r2SCAN meta-GGA run on LiSb3O8 in C2/m (remark: doubtful) finished: directionally averaged hole effective mass (harmonic mean) = 1.717 m0
SevenNet-l3i5 (machine-learned potential) run on rhombohedral In3Al2N4Sb in No. 160 (remark: without LO-TO splitting) finished: highest-frequency Γ mode without LO–TO splitting = 579 cm-1
PET-OMat-S (machine-learned potential) run on ScPtNiGa in P63mc finished: frequency of the lowest Γ-point optical mode (negative values denote imaginary frequencies) = 65.01 cm-1
r2SCAN meta-GGA run on monoclinic Zn4HgO5 in No. 12 finished: E_form = -1.23 eV atom⁻¹
DFT-LDA run on Al in Fm-3m (remark: doubtful: it includes the strain energy of another functional's geometry) finished: energy relative to the Pm-3n phase = -78.97 meV per atom
DFT (PBEsol) run on GeHfO3 in Pm-3m, at 12 GPa (remark: doubtful) finished: directionally averaged hole effective mass (harmonic mean) = 1.593 m0
DFT-LDA run on orthorhombic Ga2BPAs2 in No. 44, under biaxial strain of +3% in the (001) plane (remark: doubtful: the gap is so narrow that the bands may be inverted) finished: effective mass of electrons = 0.31 m0
optB88-vdW run on monoclinic Ca2ZnNSb in No. 11, under biaxial strain of +1% in the (100) plane finished: calculated E_g^dir = 0.856 eV
GFN1-xTB (tight binding) run on trigonal Ga2In4P5As in No. 156 finished: Voigt–Reuss–Hill shear modulus = 27.32 GPa, aggregate Young's modulus Y (VRH) = 72.14 GPa, c11 = 104.3 GPa, c12 = 47.57 GPa, c13 = 43.75 GPa, c33 = 123.7 GPa
r2SCAN meta-GGA run on rhombohedral K2Li2SrP2 in No. 166, -3% (0001) biaxial strain, out-of-plane dimension fixed (remark: doubtful: a control may not isolate what it is meant to, or may not be quite as described) finished: smallest first-neighbour distance of potassium = 3.209 angstrom, longest center-to-vertex distance in the K coordination polyhedron = 3.225 angstrom
r2SCAN meta-GGA run on orthorhombic PdPt2AgO6 in No. 65, +2.4% (001) biaxial strain, out-of-plane dimension fixed finished: mean density of states in a window of roughly ±0.2 eV centred on E_F = 0.402 states/eV per atom, elastic strain energy = 18.73 meV per atom, direction-averaged in-plane stress σ_ip (positive for tension) = 10.41 GPa
HSE06+D3(BJ) run on triclinic C8H7BrO2Ru in No. 2, under 2 GPa finished: volume per atom = 10.5 Å3/atom; vs experiment: C8H7BrO2Ru (P-1) at ambient pressure: volume = 12.71 Å³/atom (298 K, diffraction)
r2SCAN meta-GGA run on monoclinic Sr3V2O8 in No. 5, +1.6% (001) biaxial strain, out-of-plane dimension fixed finished: calculated E_g^dir = 4.173 eV; vs experiment: unstrained Sr3V2O8 (R-3m): optical gap = 3.75 eV (powder, diffuse reflectance edge)
DFT (PBEsol) run on Ag4Ba2SrCaBi4 in C2/m finished: volume per atom = 29.4 Å3/atom
MS-PBEl run on rhombohedral Ti2NbCo6Ni3 in No. 160 finished: mean density of states in a window of roughly ±0.4 eV centred on E_F = 0.865 states/eV per atom
HSE06 hybrid DFT run on orthorhombic CdMgSeTe in No. 31 finished: effective mass of electrons = 0.16 m0
DFT (PBEsol) run on TaMoFe4 in P-3m1, +2.4% biaxial strain in the (0001) plane (remark: doubtful) finished: volume per atom = 12.4 Å3/atom
DFT (PBEsol) run on rhombohedral TiSi4C5 in No. 160 finished: directionally averaged hole effective mass (harmonic mean) = 0.899 m0
HSE06 hybrid DFT run on tetragonal RbCdCl2Br in No. 123, at the lattice parameters of CsCdCl2Br finished: calculated electronic band gap = 2.55 eV
r2SCAN meta-GGA run on tetragonal YHf2Al4 in No. 139, under biaxial strain of +1.6% in the (001) plane finished: strain perpendicular to the (001) plane = -1.091 %
DFT (PBEsol) run on K2BaIrO4 in I-4m2, +2% biaxial strain in the (001) plane finished: net magnetic moment μ = 0.00 μ_B/atom
DFT (PBEsol) run on Hf2CSe in P63/mmc, +2.4% biaxial strain in the (0001) plane, other dimensions held finished: mean density of states in a window of roughly ±0.2 eV centred on E_F = 0.181 states/eV per atom, elastic strain energy = 20.54 meV per atom, direction-averaged in-plane stress σ_ip (positive for tension) = 8.760 GPa
r2SCAN+D3(BJ) run on P in R-3m finished: volume per atom = 25.6 Å3/atom; vs experiment: P (Cmce): volume = 19.03 Å³/atom (293 K, diffraction)
DFT (PBEsol) run on cubic Sn6SiO8 in No. 216 (remark: doubtful) finished: directionally averaged hole effective mass (harmonic mean) = 1.486 m0